Simulation summary

[rSCAN] ordered Ga0.5Al0.5Sb (space group R3m, rhombohedral): volume per atom = 29 Å^3/atom
[rev-vdW-DF2] SbB3N4 (space group Pm, monoclinic): volume per atom = 10 Å^3/atom
[PET-MAD-S 1.6 (machine-learned potential)] CuAu-ordered In0.5Ga0.5P (space group P-4m2, tetragonal): volume per atom = 23 Å^3/atom
[PBE] potassium orthovanadate (space group I-42m, tetragonal), at 4 GPa: volume per atom = 19 Å^3/atom; vs experiment: K3VO4 (I-42m) at ambient pressure: volume = 17.82 Å³/atom (diffraction)
[LDA] Si5CGe4 (space group Imm2, orthorhombic): volume per atom = 18 Å^3/atom
[LDA] ordered AlP0.5As0.5 (space group P-4m2, tetragonal): volume per atom = 21 Å^3/atom
[SevenNet-l3i5 (machine-learned potential)] ordered SnS1.75Se0.25 (space group R3m, rhombohedral): volume per atom = 25 Å^3/atom
[LDA] Zn4ZrP2Bi2 (space group P4/mmm, tetragonal): volume per atom = 21 Å^3/atom